Computed values

| Crystal | Symmetry | Case | lab value | Theory | Average volume per atom [Å³/atom] |
|---|---|---|---|---|---|
| ordered Sn0.25Si0.75O2 | C2 | +1.5% [010] uniaxial strain | - | PBEsol | 15.8 |
| Ni2PAsS2 | P2_1 | (001) biaxial strain, ε = +1% | - | PBE | 15.1 |
| TaP | I41md | - | - | PET-OMAD-S (machine-learned potential) | 15.4 |
| Ni5NbTa2Ti2 | P4/mmm | - | - | SevenNet-0 (machine-learned potential) | 14.0 |
| ordered Mg0.2Zn0.8S | R3m | - | - | PET-MAD-S 1.6 (machine-learned potential) | 20.2 |
| InGaSb2 | P3m1 | - | - | revPBE+D3(BJ) | 31.4 |
| Zn2Nb | Fd-3m | - | Zn2Nb (P63/mmc): volume = 15.02 Å³/atom (diffraction) | r²SCAN | 14.7 |
| Sn3GeSi2N8 | Pm | - | - | PBEsol | 13.4 |